Simulation summary

crystal & space group & system & theory & remark & result & measured \\
\hline
tetragonal ordered Cd0.5Hg0.5S & I-42d & (110)-oriented surface, 4.1 Å thin film & HSE & - & ionization potential 6.29 eV & - \\
tetragonal KInTe2 & I4/mcm & (100)-oriented surface, 17.1 Å thin film & r²SCAN & - & electron affinity χ 4.04 eV & - \\
hexagonal RhIn2 & P-62m & (10-10)-oriented surface, 12.8 Å thin film & r²SCAN & - & mean NN distance 2.714 Å; film thickness (nucleus to nucleus) 11.26 Å; minimum nearest-neighbour distance 2.651 Å & - \\
tetragonal MnCo4 & I4/m & (110)-oriented surface, 11.6 Å thin film & GGA-PBEsol & doubtful & magnetic moment per atom 1.24 μ_B/atom & - \\
orthorhombic Y2Co2Zn & Immm & (100)-oriented surface, 6.1 Å thin film & N12 & - & near-Fermi-level density of states (DOS, window half-width ≈ 0.2 eV) 1.026 states/eV per atom & - \\
tetragonal Sc5RhAg4 & P4/mmm & (101)-oriented surface, 6.5 Å thin film & r²SCAN & doubtful & near-Fermi-level density of states (DOS, window half-width ≈ 0.2 eV) 0.818 states/eV per atom & - \\
Be12W & I4/mmm & - & r²SCAN & - & length of lattice vector a 7.195 Å; cell length c 4.194 Å & a = 7.22, c = 4.224 Å (ThMn12 type, X-ray diffraction) \\
orthorhombic Hf2NiC & Cmcm & (110)-oriented surface, 9.8 Å thin film & r²SCAN & - & workfunction 3.32 eV & - \\
monoclinic Sr2Bi2O2S3 & C2/m & - & GGA-PBEsol & - & K_0 50 GPa & - \\
HfTaS2Te2 & P3m1 & neutral Hf vacancy, 24-atom cell & r²SCAN+D3(BJ) & - & near-Fermi-level density of states (DOS, window half-width ≈ 0.4 eV) 0.495 states/eV per atom & - \\
tetragonal La3TiPd12 & P4/mmm & - & r²SCAN+D3(BJ)-ATM+SOC & - & near-Fermi-level density of states (DOS, window half-width ≈ 0.4 eV) 0.272 states/eV per atom & - \\
hexagonal LaPt4Zn6 & P-6m2 & Au replacing Zn (11-fold site), 1 of 18 replaced & HSE & doubtful: it includes the strain energy of another functional's geometry & substitutional energy 0.77 eV & - \\
monoclinic Na2LaSbS4 & P2/m & - & PET-OMAD-S (machine-learned potential) & - & Θ_D (elastic) 259.5 K & - \\
rhombohedral Rh3Cu5 & R-3m & neutral Rh-site vacancy, 32 atoms per supercell & r²SCAN & - & near-Fermi-level density of states (DOS, window half-width ≈ 0.4 eV) 0.833 states/eV per atom & - \\
rhombohedral CsRhSe2 & R3m & - & MS-PBEl & - & direction-averaged hole mass m_h (harmonic mean) 1.221 m_e & - \\
monoclinic Co3CuAl4 & P2/m & (110)-oriented surface, 4.6 Å thin film & MACE-MPA-0 (machine-learned potential) & - & surface energy σ 1.69 J m-2 & - \\
trigonal KFeMo2O8 & P-3m1 & - & r²SCAN & - & magnetic moment per atom 0.42 μ_B/atom & - \\
trigonal Mg4Pd2Ag3 & P-3m1 & (10-10)-oriented surface, 3.9 Å thin film & r²SCAN+D3(BJ)-ATM & - & surface energy σ 1.32 J m-2 & - \\
CoIn2 & I4/mcm & (101) surface, 8.4 Å film & HSE & - & calculated band gap E_g 0.00 eV & - \\
tetragonal CsAgCl2 & - & (100)-oriented surface, 12.4 Å thin film & r²SCAN & - & calculated band gap E_g 2.87 eV & bulk CsAgCl2 (Cmcm): band gap = 4.17 eV (powder, UV-vis absorption) \\
Te2As2Se & - & Sc substituting for Te in a sheet, 1 in 24 & r²SCAN & doubtful: the cells may differ in a second way, such as a distortion that only some of them made, so their differences needn't come from the stated change & length of lattice vector a 3.991 Å; thickness excluding van der Waals radii 7.151 Å; relative change in area per atom 1.348 % & - \\
diamond cubic Si & Fd-3m & (311) surface, 13.1 Å film, hydrogen-capped & LAK & doubtful: it includes the strain energy of another functional's geometry & E_surf with the bulk solid and H2 molecules as reference states 0.261 J m-2 & - \\
tetragonal MnFeAl & P4/nmm & (100)-oriented surface, 5.6 Å thin film & r²SCAN & - & calculated band gap E_g 0.00 eV & - \\
triclinic Pd13Si2 & P-1 & Ge replacing Si, 1 of 4 replaced & r²SCAN+SOC & - & near-Fermi-level density of states (DOS, window half-width ≈ 0.4 eV) 0.786 states/eV per atom & - \\